Sn2GeSeTe2 (P3m1) was studied in PBEsol (remark: doubtful: the gap is so narrow that the bands may be inverted), where its m_e* equals 0.15 m0. ZrGa3 (I4/mmm) was studied in MS2, where its volume equals 17 Å^3/atom. In the lab, it shows a volume of 17.21 Å³/atom (diffraction). monoclinic PtFeAs6 (C2/m, No. 12) was studied in PBEsol, where its enthalpy of formation equals -0.4 eV/atom. monoclinic PbSnAu4K4 (C2, No. 5) was studied in AM05 (remark: doubtful: it includes the strain energy of another functional's geometry), where its enthalpy of formation equals -0.2 eV/atom. NbCrIr6 (P4/mmm) was studied in SevenNet-l3i5 (machine-learned potential), where its elastic modulus C44 equals 171.3 GPa, its Poisson's ratio ν_H in the Hill approximation equals 0.310, its longitudinal wave velocity of the polycrystalline aggregate equals 5.184 km/s, its transverse wave speed c_T in a polycrystalline solid equals 2.722 km/s and its Debye temperature from elastic wave velocities equals 371.3 K. Within WC, tetragonal RbIF (I4/mmm, No. 139) is found to have an enthalpy of formation of -2.1 eV/atom. rhombohedral ReAg3Sc3Se8 (R-3m, No. 166) was studied in HSE06 (remark: doubtful), where its m_e* equals 0.70 m0. Within WC, LaVO4 (I41/a) is found to have a computed electronic band gap of 3.0 eV. Experiment gives LaVO4 (monoclinic monazite, P21/c) a band gap of 3.5 eV (powder). tetragonal Zn2Co5Fe (I4/mmm, No. 139) was studied in PBEsol, where its a equals 3.932 Å, its c equals 11.46 Å, its ρ equals 9.019 g/cm³ and its average nearest-neighbor distance equals 2.408 Å. tetragonal ordered BaPd2As1.5Sb0.5 (P-4m2, No. 115) was studied in PBEsol, where its near-Fermi-level density of states (DOS, window half-width ≈ 0.2 eV) equals 0.573 states/eV per atom. orthorhombic WCrN2 (Pmm2, No. 25) (under biaxial strain of -1.6% in the (001) plane) was studied in PBEsol, where its near-Fermi-level density of states (DOS, window half-width ≈ 0.2 eV) equals 0.583 states/eV per atom, its average v_F equals 3.533 10⁵ m/s, its E(ε) − E(0) equals 13.42 meV atom⁻¹ and its ⟨σ_∥⟩ (tension positive) equals -14.82 GPa. orthorhombic AuCu5Co4Hf6 (Amm2, No. 38) ([001] axis strained uniaxially by -0.8%) was studied in AM05, where its near-Fermi-level density of states (DOS, window half-width ≈ 0.4 eV) equals 0.721 states/eV per atom. Within PBEsol, orthorhombic Pd2Fe5Mn (Pmmm, No. 47) is found to have a volume of 13 Å^3/atom. Within PBEsol+U, tetragonal AgAuHf (I4mm, No. 107) is found to have a near-Fermi-level density of states (DOS, window half-width ≈ 0.2 eV) of 0.514 states/eV per atom and an average v_F of 2.461 10⁵ m/s. orthorhombic Li2O (Pnma, No. 62) was studied in r²SCAN-L, where its computed direct gap E_g,dir equals 6.285 eV. Within HSE06, Ba2Au2Sn (C2/c) (remark: doubtful: it includes the strain energy of another functional's geometry) is found to have an enthalpy of formation of -0.7 eV/atom. monoclinic IrCuAg2Co2 (C2/m, No. 12) was studied in HSE06 (remark: doubtful: it includes the strain energy of another functional's geometry), where its enthalpy of formation equals 0.2 eV/atom. Within PBEsol, kesterite-type ZnCu2GeS4 (uniaxially strained by -3% along [110], zero transverse strain) is found to have a median optical transition energy of 4.204 eV, an E(ε) − E(0) of 7.974 meV atom⁻¹ and a uniaxial stress (tension positive) of -4.549 GPa. Ca2TaSnO6 (R3) was studied in PBEsol, where its ρ equals 5.975 g/cm³, its average nearest-neighbor distance equals 2.073 Å, its a equals 5.637 Å, its c equals 14.42 Å and its Sn-site bond length averaged over the 6 nearest neighbours equals 2.245 Å. B2PSb (I-42d) was studied in Hartree-Fock, where its volume equals 15 Å^3/atom. tetragonal AgWHf (P4/nmm, No. 129) was studied in HSE06, where its min. optical phonon freq. at Γ (imag. as negative) equals 76.76 cm-1. Within SCAN, Co2AgS4 (Fd-3m) (remark: doubtful: it includes the strain energy of another functional's geometry) is found to have an enthalpy of formation of -0.5 eV/atom. Within HSE06, cubic Cu4RuTa (F-43m, No. 216) is found to have a computed electronic band gap of 0.0 eV. VW3S3Se5 (P3m1) was studied in PBEsol+DMFT, where its largest long-lived d-shell local moment in the paramagnetic state equals 0.547 Bohr magnetons, its instantaneous d-shell moment (maximum over sites) equals 1.866 Bohr magnetons and its quasiparticle mass enhancement 1/Z equals 1.481.